Computed values

[r2SCAN meta-GGA] Ni2SO [P4/mmm, tetragonal] (remark: doubtful: it includes the strain energy of another functional's geometry): enthalpy of formation = -0.35 eV per atom
[DFT-LDA] MgAu6Zn [P4/mmm] (remark: doubtful: it includes the strain energy of another functional's geometry): enthalpy of formation = -0.27 eV per atom
[r2SCAN meta-GGA] WAs [P63mc, hexagonal]: enthalpy of formation = 0.50 eV per atom
[SevenNet-0 (machine-learned potential)] Hf2TiSnO8 [P2]: enthalpy of formation = -2.96 eV per atom
[SevenNet-l3i5 (machine-learned potential)] NbW2TiSi4 [Pmm2, orthorhombic]: enthalpy of formation = -0.32 eV per atom
[DFT (PBEsol)] Ni3Pd3FeMn [Pmm2, orthorhombic]: enthalpy of formation = -0.07 eV per atom
[PBE+D3(BJ)] CdZn4O5 [R3m] (remark: doubtful: it includes the strain energy of another functional's geometry): enthalpy of formation = -1.32 eV per atom
[r2SCAN+rVV10] Pb2CuCdO4 [I4mm, tetragonal]: enthalpy of formation = -0.96 eV per atom
[PET-OMAD-S (machine-learned potential)] ordered Sn0.2Si0.8C [R3m, rhombohedral]: enthalpy of formation = 0.05 eV per atom
[r2SCAN meta-GGA] Al2B4N5As [Cm, monoclinic] (remark: doubtful: it includes the strain energy of another functional's geometry): enthalpy of formation = -0.70 eV per atom
[r2SCAN+D4] Al5PAs4 [Cm] (remark: doubtful: it includes the strain energy of another functional's geometry): enthalpy of formation = -0.63 eV per atom
[DFT (PBE)] CsCl-type ZnAu: enthalpy of formation = -0.22 eV per atom; vs experiment: formation enthalpy = -46.1 kJ/mol (298 K)
[r2SCAN meta-GGA] L21 AlFeCo2 (remark: doubtful: it includes the strain energy of another functional's geometry): enthalpy of formation = -0.42 eV per atom; vs experiment: AlFeCo2 (alloy, Pm-3m): formation enthalpy = -90 kJ/mol (298 K, high-temperature direct synthesis calorimetry)
[r2SCAN meta-GGA] AlGa2PAs2 [C2, monoclinic] (remark: doubtful: it includes the strain energy of another functional's geometry): enthalpy of formation = -0.53 eV per atom
[DFT (PBEsol)] LiLaF4 [P-6m2]: enthalpy of formation = -3.50 eV per atom
[MACE-MPA-0 (machine-learned potential)] Al3CuNiRu3 [Amm2, orthorhombic]: enthalpy of formation = -0.43 eV per atom
[r2SCAN meta-GGA] Pt3Co3Fe2 [P-4m2, tetragonal] (remark: doubtful: it includes the strain energy of another functional's geometry): enthalpy of formation = -0.21 eV per atom
[r2SCAN+rVV10] SnIn2CdO4 [P-3m1, trigonal]: enthalpy of formation = -1.14 eV per atom
[PBE+D4] AlGa2SbAs2 [I-4m2, tetragonal]: enthalpy of formation = -0.25 eV per atom
[LAK] TaLaBa2O6 [P4/mmm, tetragonal]: enthalpy of formation = -3.19 eV per atom
[WC] Zr3NbO8 [Pmm2, orthorhombic] (remark: doubtful: it includes the strain energy of another functional's geometry): enthalpy of formation = -3.28 eV per atom
[DFT (PBE)] ordered In0.5Ga0.25Al0.25Sb [P3m1, trigonal]: enthalpy of formation = -0.11 eV per atom
[MACE-MPA-0 (machine-learned potential)] PtTiSe4 [P2/m, monoclinic] (remark: doubtful: it includes the strain energy of another functional's geometry): enthalpy of formation = -0.63 eV per atom
[DFT (PBE)] InY3N4 [C2/m, monoclinic], C2/m site ordering, fraction of unlike pairs = 46%: enthalpy of formation = -1.21 eV per atom
[r2SCAN meta-GGA] Sc2PCl [Fmmm]: enthalpy of formation = -1.32 eV per atom
[WC] Sc2CoLi [Fm-3m, cubic]: enthalpy of formation = -0.16 eV per atom
[MACE-MPA-0 (machine-learned potential)] Sn2La [Cmce, orthorhombic]: enthalpy of formation = -0.55 eV per atom
[PBE+U] Cd8Eu6Mg15C [Fm-3m, cubic]: enthalpy of formation = -0.09 eV per atom
[r2SCAN meta-GGA] ordered Ge0.25Si0.75O2 [P312, trigonal]: enthalpy of formation = -2.71 eV per atom
[DFT (PBEsol)] SiSn [R3m]: enthalpy of formation = 0.14 eV per atom
[DFT-LDA] rubidium fluoroborate [P4/mbm, tetragonal] (remark: doubtful: it relaxed to a cell whose proportions differ from the given one's by over 8%): enthalpy of formation = -2.69 eV per atom; vs experiment: RbBF4 (Pnma): formation enthalpy = -1880 kJ/mol
[DFT (PBEsol)] ordered Ca0.5Sr0.5O2 [C2/m, monoclinic]: enthalpy of formation = -1.99 eV per atom